First-principles data

ilmenite-type NiMnO₃, start: HSE06
functional: spin-polarised G0W0 from HSE06 (with PBE+U's spin-orbit coupling added)
SOC-corrected G₀W₀ bandgap (HSE06 starting point): 3.49 eV
energy separation between spin-up and spin-down conduction band minima from one-shot GW on HSE06 with spin-orbit interaction: 0.22 eV
energy of the lowest unoccupied d state above the CBM (G0W0 on HSE06, with SOC): 0.00 eV

KNO₃ phase II
functional: r²SCAN+rVV10
mean atomic volume: 14.9 Å³ per atom
measured: volume = 15.96 Å³/atom (298 K, diffraction)

D019 MoCo₃ (P6₃/mmc, no. 194)
functional: DFT-r2SCAN
ΔEf: 0.10 eV/atom
measured: formation enthalpy = -21.2 kJ/mol, or -0.05493 eV/atom (298 K, solid-electrolyte emf data)

LiMnAsO4 (Pnma)
functional: r²SCAN+U
ΔEf: -1.95 eV/atom

HfIrSn (P-62m)
functional: DFT-r2SCAN
bulk modulus B: 180 GPa

LiScCrF₆ (P2/c, no. 13)
functional: r²SCAN+rVV10
mean atomic volume: 11.3 Å³ per atom

Li₃NbO₄ (I4̄2m, no. 121)
functional: DFT-HSE06
calculated energy band gap: 6.98 eV

gray As
functional: r²SCAN+rVV10
crystal density: 5.67 g cm⁻³
formation energy with respect to competing phases: 0 meV atom⁻¹
cohesion energy: 3.06 eV/atom
N(EF): 0.09 per eV per atom
measured: density = 5.72 g/cm³ (A7, 298 K), cohesive energy = 303 kJ/mol, or 3.14 eV per atom (atomisation enthalpy)